Calculated properties

Formula	Symmetry	Method	Calculated energy band gap [eV]	expt.
InGaN2	P3m1	r2SCAN	0.66	In0.5Ga0.5N (alloy, wurtzite, P63mc): band gap 1.75 eV (film, 295 K, optical absorption)